First-principles data

| Compound | Symmetry | Method | Remark | Result | lab value |
|---|---|---|---|---|---|
| tetragonal LiClO4 | No. 141 | r2SCAN | - | net spin moment 0.00 μ_B/atom | - |
| monoclinic Li3Sc(BO3)2 | No. 14 | r2SCAN | - | D_calc 2.65 g/cc; E_hull (compound itself excluded from the hull) -5 meV/atom; cohesive energy Ec 5.98 eV atom⁻¹ | - |
| CrS | C2/c | r²SCAN linear response | - | magnon bandwidth from linear-response theory 125 meV; Weiss temperature from linear-response exchange parameters -221 K; magnon velocity vm calculated by the linear-response method 31.5 km s⁻¹ | Curie-Weiss temperature -695 K |
| rhombohedral BaMgSe2 | No. 166 | r²SCAN+rVV10, for its lowest face | - | surface energy γ 0.39 J/m^2; ionisation energy (IE) for this crystal face 4.54 eV | - |
| tetragonal Cs9GdTe6 | No. 82 | PBE | - | V/N 58.5 Å³ per atom | - |
| monoclinic Cs2P4S11 | No. 5 | r²SCAN+rVV10 | - | D_calc 2.75 g/cc; cohesive energy Ec 3.50 eV atom⁻¹ | - |
| monoclinic Be5In2S8 | No. 10 | r2SCAN | - | heat of formation -1.00 eV atom⁻¹ | - |
| triclinic TlFe2O5 | No. 2 | r²SCAN+U | the magnetic order is undecided | ferromagnetic stabilization energy relative to the lowest competing magnetic order -87.2 meV per magnetic atom | - |
| sanbornite (BaSi2O5) | - | HSE06 | - | computed electronic band gap 6.57 eV | - |
| orthorhombic SbSeBr | No. 62 | HSEsol | - | computed Eg^dir 2.06 eV; computed Eg (with SOC) 1.77 eV; D_calc 5.41 g/cc; E_hull (compound itself excluded from the hull) -30 meV/atom | band gap 1.92 eV (single crystal, photoconductivity spectrum), density 5.57 g/cm³ (298 K, X-ray) |
| monoclinic Sc2InCl5F2 | No. 12 | r²SCAN+rVV10 | - | computed electronic band gap 2.53 eV | - |
| MnFe2O4 | Ima2 | r²SCAN+U | - | ferromagnetic stabilization energy relative to the lowest competing magnetic order -235 meV per magnetic atom | - |
| orthorhombic Li4BeP2 | No. 25 | LAK | - | heat of formation -0.62 eV atom⁻¹ | - |
| monoclinic ZnBe2MoN4 | No. 7 | r²SCAN+rVV10 | - | heat of formation -0.75 eV atom⁻¹ | - |
| tetragonal FrAgAt2 | No. 129 | r2SCAN | - | D_calc 6.56 g/cc; E_hull (compound itself excluded from the hull) 11 meV/atom | - |
| K2PH2 | Imm2 | HSE06 | - | computed electronic band gap 1.87 eV | - |
| RbMoS2 | P-1 | r²SCAN+rVV10 | - | modulus of rigidity 45 GPa; modulus of elasticity 112 GPa | - |
| monoclinic NaAgMoO4 | No. 15 | r2SCAN | - | net spin moment 0.00 μ_B/atom | - |
| orthorhombic NbMoF8 | No. 65 | r2SCAN | - | D_calc 4.47 g/cc; cohesive energy Ec 4.83 eV atom⁻¹ | - |
| KGaI2 | P4/mmm | HSE06 | - | computed electronic band gap 2.62 eV | - |
| hexagonal NaSrSb | No. 189 | r²SCAN+rVV10 | - | V/N 31.5 Å³ per atom | - |
| gamma-Cu3Sn | - | r2SCAN | - | D_calc 9.13 g/cc; E_hull (compound itself excluded from the hull) 89 meV/atom; cohesive energy Ec 3.65 eV atom⁻¹; total density of states (TDOS) at EF 0.20 per eV per atom | Cu3Sn (orthorhombic Cu3Ti type, Pmmn): density 8.9 g/cm³ |
| monoclinic Li2Mn4Au3 | No. 5 | r2SCAN | - | D_calc 9.84 g/cc; E_hull (compound itself excluded from the hull) 32 meV/atom; cohesive energy Ec 3.28 eV atom⁻¹; total density of states (TDOS) at EF 0.36 per eV per atom | - |
| monoclinic Sr2NiWO6 | No. 3 | r²SCAN+U | - | largest atomic magnetic moment 1.63 μ_B; saturation magnetization 0.00 T; ferromagnetic stabilization energy relative to the lowest competing magnetic order -68 meV per magnetic atom | Sr2NiWO6 (tetragonal B-site ordered double perovskite, I4/m): ordered moment 1.9 μB (for Ni, 1.5 K, neutron powder diffraction) |
| monoclinic LaY3P4 | No. 12 | r²SCAN+rVV10 | - | D_calc 4.59 g/cc; E_hull (compound itself excluded from the hull) 16 meV/atom; cohesive energy Ec 5.78 eV atom⁻¹; total density of states (TDOS) at EF 0.07 per eV per atom | - |
| WCl4 | P-1 | r²SCAN+U+rVV10 | - | computed electronic band gap 1.25 eV | - |
| CrF2 | P42/mmc | r²SCAN+U | - | D_calc 0.97 g/cc; E_hull (compound itself excluded from the hull) 149 meV/atom | CrF2 (monoclinic, P21/c): density 3.79 g/cm³ |
| tetragonal ThTe2 | No. 141 | r²SCAN+rVV10 | - | V/N 42.7 Å³ per atom | - |
| KNaPdS2 | Pmmn | r²SCAN+rVV10 | - | net spin moment 0.00 μ_B/atom | - |
| monoclinic ordered In0.5Ga1.5Te3 | No. 8 | r2SCAN | - | modulus of rigidity 9 GPa; modulus of elasticity 23 GPa | - |
| monoclinic Na4O(OH)2 | No. 12 | r²SCAN+rVV10 | - | bulk elastic modulus 34 GPa | - |
| LiPrPtSn | F-43m | PBE | - | heat of formation -0.83 eV atom⁻¹ | - |